Calculated properties

Calculations on rhombohedral InCs4I5 (#166) with r²SCAN+rVV10 yield a bulk modulus K of 16 GPa. Calculations on orthorhombic GaLaO3 with HISS yield a HISS-predicted energy gap of 6.46 eV and a calculated smallest vertical gap relative to the band gap Eg, both from HISS of 0.03 eV. As measured, it has a band gap of 4.4 eV. Calculations on melilite-type Be2La2GeO7 with HSE06 yield a calculated band gap of 5.95 eV. With r2SCAN, we obtain for orthorhombic TiNaKO3 (#63) a self-trapped electron level depth of 1.74 eV, an electron self-trapping energy of 0.67 eV and a self-trapping energy of a metal- or metalloid-centered electron polaron of 0.67 eV.